Q: What does PBE+D3(BJ) give for Mo1 S1 Se5 Te2 W3 (Pm, monoclinic)?
A: The heat of formation is -0.49 eV per atom.

Q: What does GGA-PBEsol give for Ag2Ni3Sn2 (C2/m)?
A: The heat of formation is 0.04 eV per atom.

Task: estimate the r²SCAN+rVV10 result for Bi1 Sb5 Se2 Te7 (Cm, monoclinic) (remark: doubtful: it includes the strain energy of another functional's geometry).
Answer: heat of formation -0.18 eV per atom

Task: estimate the optB88-vdW result for Ni2SeTe (R3m) (remark: doubtful: it includes the strain energy of another functional's geometry).
Answer: heat of formation -0.06 eV per atom

Q: What does PET-OMAD-S+D3(BJ) (machine-learned potential) give for Ga2SeS (P3m1)?
A: The heat of formation is -0.62 eV per atom.

Task: estimate the PET-MAD-S 1.6+D3(BJ) (machine-learned potential) result for epsilon-InSe.
Answer: heat of formation -0.67 eV per atom
Experiment gives InSe (R3m) a formation enthalpy of -118 kJ/mol, or -0.6114 eV/atom (powder, 298 K, standard enthalpy from Barin's thermochemical tables).

Task: estimate the PET-OMat-S (machine-learned potential) result for zincblende SiGe.
Answer: heat of formation 0.03 eV per atom

Task: estimate the GGA-PBE result for O4 Ti1 V1 (Pc, monoclinic).
Answer: heat of formation -2.66 eV per atom